First-principles data

Pb$_3$CdS$_4$ [#215]; TASK; calculated energy band gap: 1.86 eV
ZrNbGe$_2$ [#187], at a pressure of 5 GPa; GGA-PBEsol; average volume per atom: 18.1 Å3/atom
V2RuIrRh8 [C2/m], +2.4% shear strain between [100] and [010]; r²SCAN; ⟨d$_{NN}$⟩: 2.635 angstrom; shortest V nearest-neighbour distance: 2.633 angstrom; longest V–X distance (X = first-shell neighbor): 2.711 angstrom
SnSiSe [#129]; PET-OMAD-S (machine-learned potential); formation energy per atom: 0.02 eV per atom
La$_3$Zn$_4$Si$_2$ [#189]; r²SCAN; elastic stiffness coefficient c$_{33}$: 130.6 GPa; elastic stiffness coefficient c$_{44}$: 58.99 GPa; Hill-averaged Poisson ratio: 0.348
Lu2Cu2SrPbS6 [Amm2], +1.5% uniaxial strain along [100]; r2SCAN+SOC; CBM effective mass: 1.24 m_0
NbIr [#123], -1% uniaxial deformation along [001]; SCAN; average volume per atom: 15.4 Å3/atom [expt.: unstrained NbIr (P4/mmm): volume 15.65 Å³/atom (diffraction)]
Ti$_2$TaSn [#131], under biaxial strain of -2% in the (001) plane; r²SCAN; unit cell dimension a: 5.127 angstrom; unit cell dimension c: 5.365 angstrom; calculated density: 9.311 g/cc; ⟨d$_{NN}$⟩: 2.644 angstrom; shortest Ta nearest-neighbour distance: 2.682 angstrom; longest Ta–X distance (X = first-shell neighbor): 3.153 angstrom
Sc$_4$AsTe$_4$ [#87]; vdW-DF-C09; electronic DOS in a window of about ±0.2 eV centered on the Fermi energy: 0.417 states/eV per atom
SrGeF$_6$ (strontium hexafluorogermanate) [#225]; rev-vdW-DF2; average volume per atom: 19.1 Å3/atom
Fe$_5$Pt$_6$Ni [#65]; TM (remark: doubtful: it includes the strain energy of another functional's geometry); formation energy per atom: -0.20 eV per atom
SrTiO3 [R-3c]; GGA-PBEsol (remark: doubtful: the cell is unstable against strain in DFT); elastic stiffness coefficient c$_{11}$: -203.3 GPa; elastic stiffness coefficient c$_{12}$: 658.6 GPa; elastic stiffness coefficient c$_{13}$: 105.3 GPa; elastic stiffness coefficient c$_{33}$: 318.9 GPa; elastic stiffness coefficient c$_{44}$: -218.3 GPa
ordered CsAl$_{0.5}$In$_{0.5}$C$_2$O$_6$ [#2], same cell size and shape as Cs$_2$AlGaC$_4$O$_{12}$; rMS-RPBEl; calculated lowest direct bandgap: 4.203 eV
LuTeSe2O [P4/nmm]; r²SCAN; electronic DOS in a window of about ±0.2 eV centered on the Fermi energy: 0.138 states/eV per atom
InBAs$_2$ [#156]; r²SCAN; average volume per atom: 20.7 Å3/atom
SnH$_3$BrClF [#62]; r2SCAN+rVV10; calculated lowest direct bandgap: 2.925 eV
Cs$_3$VO$_4$ (cesium orthovanadate) [#44]; LAK; formation energy per atom: -2.41 eV per atom
YPd5S [P4/mmm]; r²SCAN; formation energy per atom: -0.63 eV per atom
rutile titanium dioxide; r²SCAN; formation energy per atom: -3.36 eV per atom [expt.: formation enthalpy -3.25 eV/atom (rutile, 298 K)]
CoPd [R-3m], at 12 GPa; LDA; electronic DOS in a window of about ±0.2 eV centered on the Fermi energy: 1.031 states/eV per atom; mean Fermi velocity ⟨v$_F$⟩: 3.726 10⁵ m/s; spin polarization P close to the Fermi level: -71.10 %; largest atomic spin magnetic moment: 1.807 Bohr magnetons; magnetocrystalline anisotropy energy (MAE, easy axis positive): 0.114 meV/atom; magnetocrystalline anisotropy energy per unit volume (positive values favor an easy axis): 1.513 MJ/m³ [expt.: Co0.5Pd0.5 (alloy, Fm-3m) at ambient pressure: ordered moment 1.97 μB (for Co, magnetic diffuse neutron scattering)]
HfSn$_3$SSe$_7$ [#156]; r2SCANh; calculated energy band gap: 1.28 eV
Pb$_2$Sn$_2$HgS$_5$ [#8], Cm site ordering, fraction of unlike pairs = 62%; r²SCAN; average volume per atom: 26.0 Å3/atom
SrCuInS$_3$ [#63], -0.5% uniaxial deformation along [001]; HSE; calculated energy band gap: 1.61 eV
Cs$_2$LiYI$_6$ [#225]; r²SCAN; average volume per atom: 43.2 Å3/atom